Computed values

Crystal & Symmetry & System & Method & Mean atomic volume [Å³/atom] & expt. \\
\hline
CuF$_2$ & I4$_1$/amd & - & r2SCAN+D4 & 12.3 & CuF2 (P21/c): volume = 11.57 Å³/atom (diffraction) \\
AcTaO$_4$ & P2/c & - & r2SCAN meta-GGA & 14.8 & - \\
LiMn$_2$CrO$_4$ & Imma & - & r2SCAN+U & 9.7 & - \\
LiBO$_2$ & I-42d & - & r2SCAN meta-GGA & 7.1 & LiBO2 (P21/c): volume = 9.26 Å³/atom (diffraction) \\
CuInCl$_4$ & P-42c & - & r2SCAN meta-GGA & 26.7 & - \\
Sr2CuFeO3Se & P4/nmm & - & r2SCAN meta-GGA & 15.4 & - \\
Ruddlesden–Popper LiLaTiO$_4$ & - & - & HSE06 hybrid DFT & 12.2 & volume = 12.28 Å³/atom (diffraction) \\
BaCuAl$_4$Ge$_2$ & P4/mmm & - & r2SCAN meta-GGA & 20.6 & - \\
LiSi$_2$BO$_6$ & P1 & - & r2SCAN meta-GGA & 10.6 & LiSi2BO6 (P21): volume = 11.12 Å³/atom (diffraction) \\
Na4NH2(NH2) & Cm & - & r2SCAN meta-GGA & 13.3 & - \\
RbCr$_3$As$_3$ & P2$_1$/m & spin-unpolarized & r2SCAN+rVV10 & 21.6 & - \\
TcMn$_2$ & Cmcm & - & r2SCAN meta-GGA & 14.0 & - \\